First-principles data

compound  symmetry  system  theory  average volume per atom [Å3/atom]  measured
MgCdPbZnSe4  I-4  +1% uniaxial strain along [110]  DFT-r2SCAN  28.8  -
LaSeCl  F$\bar{4}$3m  -  DFT-r2SCAN  28.9  -
VCo  Cmmm  -  DFT-HSE06  11.2  -
MgPd$_{2}$Zn  P4/mmm  -  DFT-r2SCAN  14.8  -
GaAlTeS  P3m1  -1.6% equibiaxial strain in (0001)  r²SCAN+D3(BJ)  25.4  -
Cs$_{2}$AgRhCl$_{6}$  P$\bar{3}$m1  -2% equibiaxial strain in (10$\bar{1}$0)  PET-OMAD-S (machine-learned potential)  27.5  -
Ag$_{3}$Te$_{2}$  P4mm  -  MS1  24.3  -
CaMgAsH  P4/nmm  -  DFT-HSE06  18.4  -
Rh$_{3}$Zn  P4/mmm  -  PET-OMAD-S (machine-learned potential)  13.4  -
Rb2TeO2F4  I4/m  -1.6% uniaxial strain along [001]  SevenNet-l3i5 (machine-learned potential)  20.7  -
Co4Al4Si3Ge  I4mm  -  DFT-r2SCAN  13.3  -
ZnO  F-43m  +1.2% uniaxial strain along [001]  DFT-HSE06  12.0  unstrained ZnO (P63mc): volume 11.90 Å³/atom (293 K, diffraction)
AlIn$_{3}$P$_{2}$AsSb  P1  uniaxial [010] strain of +2%  HISS  26.7  -
super-Cmcm InSb  -  uniaxial [100] strain of +1.2%  PET-OMat-S (machine-learned potential)  29.8  unstrained InSb (F-43m): volume 33.98 Å³/atom (diffraction)
Sc$_{2}$GaAlN$_{4}$  I$\bar{4}$  -  AM05  12.6  -
PbPdPt2O6  Cmmm  -  DFT-PBEsol  12.4  -